Calculations on NaCl-type strontium monotelluride with vdW-DF3-opt2 yield a c33 of 88.4 GPa, a c44 of 15.1 GPa and a c66 of 15.1 GPa.
Calculations on chalcopyrite zinc tin diphosphide (I-42d) with RPBE yield a c33 of 94.9 GPa, a c44 of 48.7 GPa and a c66 of 48.3 GPa.
With HSE06, we obtain for NaI (Fm-3m) a c33 of 31.0 GPa, a c44 of 7.5 GPa and a c66 of 7.5 GPa. Experiment gives it a C44 of 7.37 GPa (single crystal, 293 K, ultrasonic).
Calculations on antifluorite dimagnesium silicide with revTPSS yield a c33 of 119 GPa, a c44 of 46.4 GPa and a c66 of 46.4 GPa. When it is measured, the C44 is 46.4 GPa (300 K).
With r²SCAN0, we obtain for orthorhombic tin(II) selenide (Pnma) a c33 of 30.0 GPa, a c44 of 30.5 GPa and a c66 of 17.9 GPa.
With PBEsol, we obtain for bcc Fe (Im-3m) a c33 of 329 GPa, a c44 of 134 GPa and a c66 of 134 GPa. Experimentally, it has a C44 of 116.5 GPa (single crystal, 298 K, adiabatic).
With rev-vdW-DF2, we obtain for cubic lead difluoride a c33 of 106 GPa, a c44 of 20.9 GPa and a c66 of 20.9 GPa. Measurements on PbF2 (Fm-3m) find a C44 of 24.54 GPa (fluorite, single crystal).
Calculations on D88 pentatitanium trisilicide with vdW-DF2 yield a c33 of 236 GPa, a c44 of 76.4 GPa and a c66 of 72.6 GPa. Experimentally, Ti5Si3 (P63/mcm) has a C33 of 268 GPa (hexagonal Ti5Si3, 298 K), a C44 of 93 GPa (hexagonal Ti5Si3, 298 K) and a C66 of 89.3 GPa (single crystal, rectangular parallelepiped resonance).